Calculated properties

formula	symmetry	system	method	remark	result	measured
tetragonal strontium titanium oxide	I4/mcm	+1% uniaxial strain along [100]	HSE	-	calculated min. direct gap 3.312 eV	unstrained SrTiO3 (perovskite, I4/mcm): band gap = 3.26 eV (single crystal, 3 K, optical absorption)
tetragonal RbLiCdTe₂	I4̄m2	on the lattice of RbLiMgTe2	optPBE-vdW	-	calculated energy gap 1.4 eV	-
tetragonal MnPd	P4/mmm	-	GGA-PBEsol	-	unit-cell parameter a 2.771 Å; unit-cell parameter c 3.629 Å; crystal density 9.612 g/cm^3; average nearest-neighbor distance ⟨dNN⟩ 2.671 Å	a = 2.877, c = 3.585 Å (diffraction)
rhombohedral SrCaTi₂O₆	R3	-	WC	doubtful: it includes the strain energy of another functional's geometry	formation energy referenced to the R3̄ phases of CaTiO₃ and SrTiO₃ -0.104 meV/atom	-
tetragonal YRu₂GeSi	I4mm	+2% biaxial strain in the (001) plane	r²SCAN	-	unit-cell parameter a 4.282 Å; unit-cell parameter c 9.528 Å; crystal density 7.448 g/cm^3; average nearest-neighbor distance ⟨dNN⟩ 2.546 Å; distance from silicon to the closest atom in its first coordination shell 2.370 Å; longest Si bond length in the first coordination shell 2.556 Å	-
ilmenite-type ZnSnO3	R-3	-	PET-OMAD-S (machine-learned potential)	-	atomic volume 11 Å³ per atom	-
rhombohedral PdPtH₆	R3̄	+0.8% biaxial strain in the (10-10) plane	r2SCAN+SOC	-	atomic volume 9 Å³ per atom	-
cubic ZrPt₃	-	-	r²SCAN	-	frequency of the lowest Γ-point optical mode (negative values denote imaginary frequencies) 112.2 cm-1	-
cubic ZrVW₄	F4̄3m	-	PET-OMAD-S (machine-learned potential)	-	ΔEf 0.1 eV/atom	-
monoclinic K₆Hg₃O	C2/m	at 1 GPa	GGA-PBEsol	-	near-Fermi-level density of states (DOS, window half-width ≈ 0.2 eV) 0.545 states/eV per atom	-
NiAs-type SnCu	P6₃/mmc	+2.4% biaxial strain in the (10-10) plane	r²SCAN	-	near-Fermi-level density of states (DOS, window half-width ≈ 0.2 eV) 0.323 states/eV per atom; average band velocity magnitude at EF 11.76 10⁵ m/s; strain energy 8.314 meV/atom; average in-plane stress (tensile positive) 2.923 GPa	-
B1 beryllia	-	-	AFQMC	-	atomic volume 6 Å³ per atom	BeO (P63mc): volume = 6.90 Å³/atom (diffraction)